Computed values

crystal & symmetry & system & theory & remark & result & observed \\
\hline
Co3 Ni1 Si4 Ta2 & P$\bar{4}$m2 & lattice fixed to that of Hf$_{2}$Co$_{3}$NiSi$_{4}$ & PBEsol+SOC & - & net spin moment 0.08 Bohr magnetons per atom & - \\
Fe4CoNi2 & Fmm2 & +1% biaxial strain in the (001) plane & r2SCAN meta-GGA & - & DOS near E$_{F}$ (about ±0.2 eV) 0.678 states/eV per atom; electron spin polarization in an energy window around E$_{F}$ -59.65 %; maximum spin magnetic moment on a single atom 2.934 μ_B; E$_{strained}$ − E$_{unstrained}$ 2.543 meV/atom; mean in-plane stress σ$_{∥}$ (positive = tensile) 3.414 GPa & - \\
LaFeIrGa2 & I-4m2 & on the lattice of LaFeIrSi2 & vdW-DF-cx & - & net spin moment 0.30 Bohr magnetons per atom & - \\
Pd1 Sn3 & Cmce & (001)-plane biaxial strain: -1% & DFT-LDA & - & DOS near E$_{F}$ (about ±0.4 eV) 0.373 states/eV per atom & - \\
Al1 Co2 Si2 & P$\bar{3}$m1 & - & HSE06 hybrid DFT & - & C33 453.6 GPa; C44 88.71 GPa; ν (Hill average) 0.270; isotropic aggregate V$_{P}$ 7.916 km/s; transverse elastic wave velocity in the polycrystal 4.444 km/s; Debye temperature Θ$_{D}$ from the average sound velocity 645.6 K & - \\
Al3 As2 Ga3 N4 & P3m1 & lattice fixed to that of Ga$_{3}$Al$_{3}$N$_{4}$P$_{2}$ & HSE06 hybrid DFT & - & theoretical band gap 0.00 eV & - \\
Co2AgCu & P4mm & - & DFT-LDA & - & net spin moment 0.73 Bohr magnetons per atom & - \\
Al1 Co2 In1 O8 & P$\bar{1}$ & antiferromagnetic order between adjacent (010) planes & r2SCAN meta-GGA & - & net spin moment 0.00 Bohr magnetons per atom & - \\
YTaN2 & P3m1 & P3m1 order with 38% unlike pairs & r2SCAN meta-GGA & - & theoretical density 10.13 g cm⁻³; ⟨d$_{NN}$⟩ 2.259 Å; lattice parameter a 3.203 Å; unit-cell edge length c 21.97 Å & - \\
Br1 Ca2 I3 & P$\bar{3}$m1 & - & PET-MAD-S 1.6 (machine-learned potential) & - & C11 -22.19 GPa; C12 103.8 GPa; C13 10.03 GPa; C33 28.67 GPa; C44 5.23 GPa & - \\
Sr4SeTe3 & Cmmm & +2.4% uniaxial strain along [100], other dimensions held & PBEsol+D3 & doubtful & electron band mass 0.37 m₀ & - \\
Cu2SiSe2S & Cmc21 & - & r2SCAN meta-GGA & - & lattice parameter a 11.43 Å; unit cell dimension b 6.578 Å; unit-cell edge length c 6.223 Å; theoretical density 4.901 g cm⁻³; ⟨d$_{NN}$⟩ 2.243 Å & - \\
Hg1 S2 Te1 Zn2 & I$\bar{4}$m2 & at 3 GPa & HSE06 hybrid DFT & - & volume change -4.514 % & - \\
SnSi5N8 & Pm & - & HSE06 hybrid DFT & - & lattice parameter a 7.714 Å; unit cell dimension b 2.980 Å; unit-cell edge length c 7.842 Å; theoretical density 3.915 g cm⁻³; ⟨d$_{NN}$⟩ 1.745 Å; conventional unit-cell parameter β 119.2 degrees & - \\
SrZn4Ge3 & P4/mmm & - & r2SCAN meta-GGA & - & incompressibility 68 GPa & - \\
Co1 Pd1 Pt1 Y4 & P2/m & - & DFT (PBEsol) & - & incompressibility 88 GPa & - \\
Ba1 Ca1 Ir1 Zn6 & P3m1 & - & DFT (PBEsol) & - & volume 19.0 Å³/atom & - \\
S4 Sc5 Se1 & Immm & - & DFT (PBEsol) & - & DOS near E$_{F}$ (about ±0.2 eV) 0.530 states/eV per atom; modulus of rigidity (Hill average) 55.53 GPa; Young's modulus (Voigt–Reuss–Hill average) 141.8 GPa; ν (Hill average) 0.277; isotropic aggregate V$_{P}$ 6.635 km/s; transverse elastic wave velocity in the polycrystal 3.687 km/s & - \\
Co3 Fe1 Ni3 & R3m & - & MACE-MPA-0 (machine-learned potential) & without LO-TO splitting & maximum zone-center phonon frequency (no LO-TO splitting) 260 cm-1 & - \\
C5 Fe1 O5 & C2/c & at 1.5 GPa & M06-SX & - & theoretical lowest direct band-gap energy E$_{dir}$ 5.214 eV & - \\
YNbO$_{4}$ (yttrium niobate) & P$\bar{4}$m2 & - & PET-OMat-S (machine-learned potential) & - & lowest zone-center optical phonon frequency (negative if imaginary) -183.5 cm-1 & - \\
CuAl$_{2}$O$_{4}$ (copper aluminate) & P$\bar{4}$2m & - & MS-PBEl & - & ΔH$_{f}$ -2.08 eV/atom & CuAl2O4 (Fd-3m): formation enthalpy = -1824 kJ/mol (powder, DSC of the reaction with CO) \\
Hg5 S8 Zn3 & Pm & - & DFT (PBEsol) & - & ΔH$_{f}$ -0.39 eV/atom & - \\
Na4 O5 Te1 & I4 & (110)-plane biaxial strain: +1% & HSE06 hybrid DFT & - & theoretical band gap 3.55 eV & - \\
NiTa2Cl12 & P-1 & -3.6% uniaxial strain along [100] & GW (G₀W₀@r2SCAN) & - & theoretical band gap 4.08 eV & - \\
C$_{10}$H$_{9}$BrClNO$_{2}$ & P2$_{1}$ & at 2 GPa & HSE06+D3 & - & volume 9.7 Å³/atom & C10H9BrClNO2 (P21) at ambient pressure: volume = 10.69 Å³/atom (110 K, diffraction) \\
K1 O6 Pb1 Ti2 & C2/c & - & r2SCAN meta-GGA & - & volume 15.8 Å³/atom & - \\
PbSnO3 & C2/m & -0.75% biaxial strain in the (001) plane & rev-vdW-DF2 & - & theoretical lowest direct band-gap energy E$_{dir}$ 2.103 eV & unstrained PbSnO3 (Fd-3m): band gap = 2.8 eV (powder, UV-vis diffuse reflectance) \\
C$_{7}$H$_{11}$NO$_{5}$ & P$\bar{1}$ & -1% axial strain in the [010] direction & rVV10 & doubtful & electron band mass 7.78 m₀ & - \\
Hf2 Mo9 Ti1 & Immm & - & r2SCAN meta-GGA & - & lattice parameter a 4.502 Å; unit cell dimension b 9.076 Å; unit-cell edge length c 9.616 Å; theoretical density 10.72 g cm⁻³; ⟨d$_{NN}$⟩ 2.709 Å & - \\
Ba4 Cd1 Mg3 & P4/mmm & - & AM05 & - & volume 38.9 Å³/atom & - \\
Ag1 Cu2 In5 & Cm & (001)-plane biaxial strain: -2.4% & HSE12 & doubtful: the k-mesh, or the interpolation on it, may be too coarse & DOS near E$_{F}$ (about ±0.2 eV) 0.271 states/eV per atom & - \\